2H-GaP, +4.5% biaxial strain in the (11-20) plane | GFN1-xTB (tight binding) | volume per atom: 24 Å³ per atom; vs expt.: unstrained GaP (F-43m): volume = 20.24 Å³/atom (diffraction)
TiSeTe, sheet | PBE (remark: doubtful) | work function φ: 4.8 eV
Ni₂SrB₂O₆ (No. 140) | PBE+U | maximum site-projected spin moment: 1.770 μ_B
palmierite-type V₂Sr₃O₈ | HSE06 | calculated band-gap energy: 5.2 eV; vs expt.: optical gap = 3.75 eV (powder, diffuse reflectance edge)
Si2C3 (Imma), at 6 GPa | PBEsol | maximum first-shell C–neighbour separation r_max: 1.713 Å | volumetric strain: -2.601 %
GeO (No. 64) | LDA | calculated band-gap energy: 1.7 eV
VMoSe4 (P-6m2), at 6 GPa | LDA | N(EF): 0.578 states/eV per atom | maximum site-projected spin moment: 0.001 μ_B
Co₄NbTi (No. 216) | PBE (remark: doubtful: it includes the strain energy of another functional's geometry) | formation enthalpy: -0.2 eV atom⁻¹
HfTe₂ (No. 164), -1.2% uniaxial strain along [0001] | r²SCAN | DOS near EF (about ±0.2 eV): 0.220 states/eV per atom | Fermi-surface average of vF: 4.675 10⁵ m/s
delafossite AlAuO₂ (No. 166) | SevenNet-0 (machine-learned potential) (remark: without LO-TO splitting) | maximum zone-center phonon frequency (no LO-TO splitting): 659 cm-1
AlIn₂N₃ (No. 156), +2% biaxial strain in the (0001) plane | PBEsol+D3 | volume per atom: 14 Å³ per atom
WTiSi₄ (No. 38) | PBEsol | DOS near EF (about ±0.2 eV): 0.541 states/eV per atom
SnCa₂PBr₃ (No. 123), +0.75% uniaxial strain along [100] | r²SCAN | DOS near EF (about ±0.2 eV): 0.083 states/eV per atom | E_strain: 0.408 meV/atom | σ (uniaxial, tension positive): 0.630 GPa
AgCuAl2 (P3m1) | PBEsol | c-axis resistivity–mean free path product: 11.90 10⁻¹⁶ Ω m²
chromatite (CrCaO₄) | mBJ | calculated band-gap energy: 2.9 eV
NiCrSe₂ (No. 164), +1.6% uniaxial strain along [1-100], other dimensions held | r²SCAN | DOS near EF (about ±0.2 eV): 0.308 states/eV per atom | spin polarization around the Fermi energy: 98.47 % | maximum site-projected spin moment: 3.036 μ_B